Computed values

At the AM05 level, hexagonal AuCuSc2O4 (space group #187) (P = 4 GPa) shows a V/N of 12.8 Å^3/atom. According to GGA-PBEsol, cubic FeTaF6 (space group #225) (uniaxially strained by -1% along [001]) has a V/N of 16.1 Å^3/atom. At the HSE level, monoclinic ordered In0.75Al0.25Sb (space group #6) shows a V/N of 33.5 Å^3/atom. According to r²SCAN, rhombohedral ordered Cs0.5K0.5Br0.5I0.5 (space group #160) (uniaxially strained by +1% along [0001]) has a V/N of 46.7 Å^3/atom. According to r²SCAN, tetragonal LaYO2H2 (space group #115) (superlattice, 2/2 stacking) has a V/N of 13.7 Å^3/atom. According to DFT-LDA, MgIrSb (space group F-43m) has a V/N of 19.6 Å^3/atom. At the HSE06+D3(BJ) level, tetragonal SiSe2 (space group #140) shows a V/N of 27.9 Å^3/atom. In the lab, SiSe2 (Ibam) shows a volume of 28.28 Å³/atom (diffraction). At the r²SCAN level, ZnGa2PbN4 (space group Pmm2) shows a V/N of 12.9 Å^3/atom. At the mBEEF level, rhombohedral FrYSe2 (space group #166) (uniaxially strained by +1.6% along [11-20]) shows a V/N of 34.3 Å^3/atom. At the HSE level, tetragonal CeRuAsO (space group #129) (remark: doubtful) shows a V/N of 17.6 Å^3/atom. At the vdW-DF3-opt1 level, Be2C3 (space group Pnnm) shows a V/N of 8.1 Å^3/atom. According to HSE, orthorhombic AgAuSn8 (space group #21) (-1% equibiaxial strain in (100)) has a V/N of 25.2 Å^3/atom. According to PET-OMat-S (machine-learned potential), tetragonal Sr2Ag2NiO2Se2 (space group #139) has a V/N of 18.6 Å^3/atom. At the HSE level, hexagonal ordered CaCuAs0.5Sb0.5 (space group #187) (+2.4% equibiaxial strain in (10-10)) shows a V/N of 22.7 Å^3/atom. At the r²SCAN level, orthorhombic ZrZnAlIn (space group #47) shows a V/N of 18.3 Å^3/atom. According to MACE-MPA-0 (machine-learned potential), Au4AgIn (space group C2/m) has a V/N of 18.7 Å^3/atom.